First-principles data

TaPt3Se8 (space group C2/m) / rVV10 / volume: 23 Å³/atom
Rb2WClI2Br3 (space group Fmm2) / r²SCAN / volume: 35 Å³/atom
Mo3Si2 (space group P4/mbm) / r²SCAN+D3(BJ) / volume: 14 Å³/atom
C2H4O2SSe (space group Pc), at 6 GPa / rVV10 / volume: 10 Å³/atom [experiment: C2H4O2SSe (Pc) at ambient pressure: volume 11.87 Å³/atom (173 K, diffraction)]
TiW3 (space group Immm) / PET-OMAD-S (machine-learned potential) / volume: 16 Å³/atom
Ag2PdO2 (space group Immm), ε_biax = -2% in the (010) plane / r²SCAN / volume: 13 Å³/atom [experiment: unstrained Ag2PdO2 (Immm): volume 13.56 Å³/atom (diffraction)]
HfPtCuIn (space group P4_222) / r²SCAN / volume: 18 Å³/atom
Al8N4AsP3 (space group Cm), +0.75% uniaxial deformation along [010] / r²SCAN / volume: 15 Å³/atom